DFT results

Crystal; Space group; experiment; Functional; Result
Li2LuScO4; I-4m2; -; PBE0; enthalpy of formation -3.1 eV/atom
Rb2K2AuSb; P-6m2; -; r²SCAN+rVV10; volume 38 A^3/atom
KLi2Be3P3; P6_3/mmc; -; r²SCAN+rVV10; net magnetic moment μ 0.0 μB/atom
GdNiIr4; Pmmm; -; DFT (r2SCAN); volume 17 A^3/atom
Ca5NiCd4; P-1; -; DFT (r2SCAN); net magnetic moment μ 0.0 μB/atom
Li2TlAlO4; I-42m; -; DFT (r2SCAN); calculated band gap 2.0 eV
technetium mononitride (TcN); P4_2/mmc; -; DFT (PBE); "density 8.32 g cm⁻³; energy relative to competing phases 446 meV atom⁻¹; cohesive energy per atom 5.74 eV/atom; Fermi-level density of states 0.74 per eV per atom"
Tl2ZnGeTe4; I-42m; -; r²SCAN+rVV10; "density 7.21 g cm⁻³; energy relative to competing phases -6 meV atom⁻¹; cohesive energy per atom 2.88 eV/atom"
LiNiFe2O4; P-1; -; r²SCAN+U; "density 5.31 g cm⁻³; energy relative to competing phases 48 meV atom⁻¹"
Sc10Al3Sn3; P-62m; -; DFT (PBE); net magnetic moment μ 0.0 μB/atom
TiNbIn2; P4/mmm; -; DFT (r2SCAN); net magnetic moment μ 0.0 μB/atom
Fe2AuF3; Fmm2; -; r²SCAN+U; net magnetic moment μ 0.0 μB/atom
LiMgAlH6; R3; -; DFT (r2SCAN); calculated band gap 3.6 eV
RbZrAsS; R3m; -; hybrid DFT (HSE06); net magnetic moment μ 0.0 μB/atom
TlAgCd2Te3; R3m; -; r²SCAN+rVV10; net magnetic moment μ 0.0 μB/atom
Ba3VN3; P6_3/m; -; DFT (r2SCAN); "max. atomic moment 0.42 μ_B; Js 0.07 T; absolute DOS spin polarization at EF 22 %"
Cu2O(SeO3); C2/m; -; DFT (r2SCAN); volume 13 A^3/atom
NaV2F6; Pmn2_1; -; r²SCAN+U; "max. atomic moment 2.10 μ_B; Js 0.51 T; energy change from FM to the most stable non-FM ordering 8 meV per magnetic atom"
CsLiF2; I-42d; CsLiF2 (C2/c): volume 17.88 Å³/atom (diffraction); r²SCAN+rVV10; volume 17 A^3/atom
Ta2O3Cl4; C2/m; -; hybrid DFT (HSE06); calculated smallest direct gap 4.30 eV
Ni4TeO8; C2/m; -; DFT (r2SCAN); "max. atomic moment 1.61 μ_B; Js 0.17 T; energy change from FM to the most stable non-FM ordering -42 meV per magnetic atom"
Na2RaCdAs2; Pmc2_1; -; r²SCAN+rVV10; bulk modulus 30 GPa
U2Mo; Fmmm; -; DFT (r2SCAN); "shear modulus 55.8 GPa; tensile modulus 152 GPa"
SrAs3; C2/m; -; DFT (PBE); "density 5.04 g cm⁻³; energy relative to competing phases -33 meV atom⁻¹; cohesive energy per atom 3.24 eV/atom; Fermi-level density of states 0.10 per eV per atom"
GdWB4; Cmmm; -; DFT (PBE); net magnetic moment μ 0.0 μB/atom
GdCr2B6; Immm; -; DFT (r2SCAN); "density 6.56 g cm⁻³; energy relative to competing phases 12 meV atom⁻¹; cohesive energy per atom 5.89 eV/atom; Fermi-level density of states 0.33 per eV per atom"
LaCuS2; P2_1/c; -; DD-r²SCANH with spin-orbit coupling; calculated band gap 2.3 eV
titanium silicon carbide (Ti3SiC2); P6_3/mmc; volume 11.89 Å³/atom (diffraction); DFT (r2SCAN); volume 12 A^3/atom
Cs2NaCeF6; P-3m1; -; r²SCAN+U; volume 20 A^3/atom
K2Li4Te3; I4/mmm; -; DFT (r2SCAN); volume 28 A^3/atom
Pd3AuSn2Sb6; R-3; -; DFT (r2SCAN); net magnetic moment μ 0.0 μB/atom
ThMnNi4; F-43m; -; DFT (r2SCAN); enthalpy of formation -0.3 eV/atom